## LaYMo2N6 in Amm2, -0.75% biaxial strain in the (010) plane
HSE06 results
calculated band-gap energy: 1.59 eV

## orthorhombic BaSr₃SbBr₅ in Imm2, (010) plane strained biaxially by -2.4%, remaining dimensions unchanged
DSH results
calculated band-gap energy: 2.76 eV

## tetragonal NdTaSbO in P4/nmm
HSE06 results
calculated band-gap energy: 0.00 eV

## hexagonal Hf₂NS in P6₃/mmc
HISS results
calculated band-gap energy: 0.00 eV

## monoclinic Nb₃VC₂Si₂ in Pm
HSE06 results
calculated band-gap energy: 0.00 eV

## monoclinic SrZnF₅ in C2/c
HSE06 results
calculated band-gap energy: 0.00 eV

## trigonal In₅AlN₃As₃ in P3m1
HSE06 results
calculated band-gap energy: 0.00 eV

## rhombohedral ordered ScGe₀.₅Sn₀.₅O₃ in R3
DD-r2SCANH results
calculated band-gap energy: 3.82 eV

## orthorhombic ordered AgNa₀.₅Li₀.₅ZnSe₂ in C222, at the lattice parameters of K₂NaLiZn₂Se₄
HSE06 results
calculated band-gap energy: 1.12 eV

## Zn4Cu2Ga in I4/mmm, on the lattice of Au4Cu2Ga
LDA results
calculated band-gap energy: 0.00 eV

## triclinic BeZnGe₂Sb₃P in P1, at the lattice parameters of BeZnSi₂Sb₃P
GW (G0W0 from r2SCAN) results
calculated band-gap energy: 0.72 eV

## tetragonal WNb in P4₂/mmc
r2SCAN results
calculated band-gap energy: 0.00 eV

## FeGe2 in P42/mnm
evGW0@r2SCAN results
calculated band-gap energy: 0.66 eV
measured: FeGe2 (I4/mcm): band gap = 0 eV (metallic, no gap)

## cubic Y₂RhPd in Fm3̄m
HSEsol results
calculated band-gap energy: 0.00 eV

## trigonal LaScNi₂Sn₂ in P3̄m1, at 1 GPa
HSE06 results
calculated band-gap energy: 0.00 eV

## tetragonal CaY₂InN in P4/mmm
rSCAN results
calculated band-gap energy: 0.00 eV